Calculated properties

formula, symmetry, system, functional, remark, result, experimental value
Mg2ZnO3, "P-3m1, No. 164", +3% biaxial strain in the (0001) plane, rigid-ion Morse (force field), -, total energy per atom referenced to zero strain 17.55 meV/atom; average in-plane stress (tensile positive) 9.521 GPa, -
Cd3S2Se, P3m1, +1.5% biaxial strain in the (0001) plane, GGA-PBE, -, electron band mass 0.09 m0, -
KLiTa2O6, "Cmmm, No. 65", -, GGA-PBEsol, -, theoretical band gap 2.16 eV, -
Pd3Cd3Bi2, Pm, -, GGA-PBEsol, -, average distance from the Bi site to the atoms in its nearest-neighbour shell 3.009 Å, -
B1 InN, -, -, rSCAN, -, theoretical minimum direct energy gap 1.336 eV, InN (P63mc): band gap = 0.7 eV (photoluminescence)
YSc6InN8, "Cmmm, No. 65", +1.5% biaxial strain in the (001) plane, vdW-DF-cx, -, electron band mass 0.26 m0, -
Ca2ZrTiO6, "Fm-3m, No. 225", on the lattice of Sr2ZrTiO6, GGA-PBE, -, theoretical band gap 2.37 eV, -
Si4Ge3Sn, Pm, -, HSEsol, -, theoretical minimum direct energy gap 0.356 eV, -
yellow InI3, -, -1.5% biaxial strain in the (001) plane, DFT-LDA, -, total energy per atom referenced to zero strain 1.137 meV/atom; average in-plane stress (tensile positive) -0.329 GPa, -
InGaO3, "C2/m, No. 12", -, GGA-PBEsol, -, ρ_calc 6.668 g/cm3; average nearest-neighbor distance ⟨dNN⟩ 1.972 Å; length of lattice vector a 11.23 Å; length of lattice vector b 3.150 Å; lattice parameter c 6.758 Å; β (conventional cell) 104.3 degrees, -
SnGeO4, "Pmn2_1, No. 31", -0.8% biaxial strain in the (001) plane, GGA-PBE, -, length of lattice vector a 3.068 Å; length of lattice vector b 9.265 Å; lattice parameter c 4.677 Å; ρ_calc 6.378 g/cm3; average nearest-neighbor distance ⟨dNN⟩ 1.960 Å; distance from tin to the closest atom in its first coordination shell 2.038 Å, -
Ga6N5P, "Cm, No. 8", -, PW91, -, theoretical band gap 0.00 eV, -
TiNiSi4, "Amm2, No. 38", at 8 GPa, GGA-PBE, -, length of lattice vector a 3.569 Å; length of lattice vector b 3.498 Å; lattice parameter c 12.23 Å; ρ_calc 4.762 g/cm3; average nearest-neighbor distance ⟨dNN⟩ 2.446 Å; distance from nickel to the closest atom in its first coordination shell 2.434 Å, -
TaW, Cmme, +0.5% biaxial strain in the (100) plane, r²SCAN, -, mean density of states in a window of roughly ±0.2 eV centred on EF 0.703 states/eV per atom; mean Fermi speed 5.885 10⁵ m/s; total energy per atom referenced to zero strain 1.083 meV/atom; average in-plane stress (tensile positive) 1.812 GPa, -
CrMoB8, "C2/m, No. 12", "+3% biaxial strain in the (010) plane, other dimensions held", GGA-PBE, -, mean density of states in a window of roughly ±0.2 eV centred on EF 0.097 states/eV per atom, -
CrO3, "Ama2, No. 40", -0.75% uniaxial strain along [001], r²SCAN, -, theoretical band gap 2.10 eV, unstrained CrO3 (Ama2): optical gap = 2.0 eV
Ta2W2S5Se3, "Cm, No. 8", +1.5% biaxial strain in the (100) plane, optB88-vdW, -, average volume per atom 20.8 Å^3/atom, -
GaAl2As3, I-4m2, -, GFN1-xTB (tight binding), -, lowest zone-center optical phonon frequency (negative if imaginary) 59.28 cm-1, -
PbSnSSe, Pm, -2% biaxial strain in the (001) plane, DFT-LDA, -, directionally averaged hole effective mass (harmonic mean) 0.308 m0, -
CdZnSe2, "P-4m2, No. 115", -, PBE+D3, -, theoretical minimum direct energy gap 0.983 eV, "CdZnSe2 (alloy, F-43m): band gap = 2.1 eV (experimental value quoted from Adachi's 2009 compilation)"
cristobalite-type BPO4, I-4, +0.5% uniaxial strain along [100], r²SCAN, -, theoretical band gap 8.26 eV, -
Mo2Re2S5Se3, Pm, -, PBE+D3(BJ), -, mean density of states in a window of roughly ±0.4 eV centred on EF 0.428 states/eV per atom, -
AlGa4As5, I-4, -, GGA-PBEsol, without LO-TO splitting, highest phonon wavenumber at q = 0 (without LO–TO splitting) 346 cm-1, -
CO2, "P3_121, No. 152", -, CHGNet 0.3.0 (machine-learned potential), -, E − E(P41212) 88.20 meV/atom, -